Simulation summary

Q: What does r2SCAN give for CsCl-type RuSc?
A: The cohesive energy is 5.72 eV per atom.

Q: What does optB86b-vdW give for lacunar spinel V4AlS8 (F-43m)?
A: The magnetic moment is 0.08 μB/atom.

Task: estimate the r2SCAN result for CdYCsSe3 (Cmcm).
Answer: volume 32.1 Å³/atom
In the lab, it shows a volume of 30.91 Å³/atom (153 K, diffraction).

Task: estimate the r2SCAN+D4 result for TbRbSe2 (R-3m).
Answer: volume 30.6 Å³/atom
In the lab, it shows a volume of 30.37 Å³/atom (153 K, diffraction).

Q: What does PBEsol give for CdSb (Pbca)?
A: The lattice constant a is 6.440 Å, the lattice constant b is 8.247 Å and the lattice constant c is 8.547 Å.
In the lab, it shows a = 6.47 Å (300 K, on the paper's own axes).

Task: estimate the PBEsol result for Gd2Ba3P4S16 (Pbcn).
Answer: spin moment of Gd 6.89 μB

Q: What does PBE+D3 give for ScGdS3 (Pnma)?
A: The spin moment of Gd is 6.89 μB.

Q: What does PBEsol give for brucite MgO2H2?
A: The elastic constant C33 is 73.6 GPa, the elastic constant C44 is 27.7 GPa and the elastic constant C66 is 58.6 GPa.
When MgO2H2 (P-3m1) is measured, the C33 is 46.3 GPa (brucite, trigonal, single crystal, 300 K, Brillouin scattering) and the C44 is 21.7 GPa (brucite, trigonal, single crystal, 300 K, Brillouin scattering).